Calculated properties

V3Ni2 [I4/mmm]; r²SCAN (remark: without LO-TO splitting); highest zone-center phonon frequency: 315 cm-1
Na2AgAuF8 [Fmmm, No. 69]; MS0; energy of mixing from NaAgF4 and NaAuF4 in the I4/mcm structure: 0.775 meV/atom
RhPt3 [Pmmm, No. 47]; GGA-PBEsol (remark: without LO-TO splitting); highest zone-center phonon frequency: 210 cm-1
VNi2Al3 [P4/mmm, No. 123]; HSE; density of states within about 0.4 eV of the Fermi level: 0.325 states/eV per atom
ZrVGa [P4/nmm, No. 129], lattice fixed to that of ZrVSi; GGA-PBEsol (remark: without LO-TO splitting); highest zone-center phonon frequency: 297 cm-1
CuInSb [P21/m, No. 11]; vdW-DF3-opt2; density of states within about 0.2 eV of the Fermi level: 0.408 states/eV per atom
Zn3CdO2S2 [C2, No. 5], +2% biaxial strain parallel to (001); r²SCAN; static dielectric constant: 10
tetragonal CaWO4; optB88-vdW; calculated band gap: 3.9 eV
delafossite PdCoO2 [R-3m], +0.75% uniaxial strain along [1-100]; MACE-MPA-0 (machine-learned potential) (remark: without LO-TO splitting); highest zone-center phonon frequency: 522 cm-1; vs lab value: unstrained PdCoO2 (delafossite, R-3m): highest zone-centre phonon = 730 cm⁻¹ (single crystal)
Hf3CN2 [P-62m, No. 189], lattice fixed to that of Nb3CN2; HISS; density of states within about 0.2 eV of the Fermi level: 0.455 states/eV per atom
InGa2AlAs4 [P3m1, No. 156]; GGA-PBEsol; lowest optical phonon at the zone centre (negative if imaginary): 39.35 cm⁻¹
Cd2Zn2Se3Te [Pm, No. 6]; HSE (remark: without LO-TO splitting); highest zone-center phonon frequency: 204 cm-1
SrPtSeO6 [P312, No. 149], lattice fixed to that of SrPtWO6; GGA-PBEsol (remark: without LO-TO splitting); highest zone-center phonon frequency: 667 cm-1
Ba2Ag [I4/mmm, No. 139]; r²SCAN; volume: 44 Å³/atom
BaSrMgAs2 [Cmc21], at 1 GPa; GGA-PBEsol (remark: doubtful); static dielectric constant: 17
ZnO [R3m, No. 160]; BEEF-vdW; formation energy: -1.5 eV/atom; vs lab value: ZnO (P63mc): formation enthalpy = -1.8048 eV/atom (298.15 K)
LaAu4In [F-43m, No. 216]; GGA-PBEsol; shear modulus (Hill average): 25.04 GPa; Young's modulus (Hill average): 70.12 GPa; elastic constant C11: 132.9 GPa; elastic constant C12: 109.0 GPa; elastic constant C44: 40.86 GPa; Poisson's ratio (Hill average): 0.400
GaTaO4 [Cmmm], +3% uniaxial strain along [100], other dimensions held; GGA-PBEsol; calculated band gap: 1.8 eV; vs lab value: unstrained GaTaO4 (P2/c): band gap = 4.61 eV (powder, diffuse reflectance)
Ga4Sb3P [P-43m, No. 215]; AM05+SOC; calculated band gap: 0.0 eV
AgTl2GaF6 [P-3m1, No. 164]; TASK; calculated band gap: 5.0 eV
BaCaAu2Zn2 [P-3m1]; GGA-PBEsol (remark: without LO-TO splitting); highest zone-center phonon frequency: 194 cm-1
MgSbTe2Br [C2/m, No. 12]; r²SCAN; volume: 32 Å³/atom
ErMnCo4 [F-43m, No. 216]; SevenNet-0 (machine-learned potential) (remark: without LO-TO splitting); highest zone-center phonon frequency: 304 cm-1
La3AuZn2 [P4/mmm, No. 123]; r2SCAN+D3(BJ)-ATM; formation energy: -0.5 eV/atom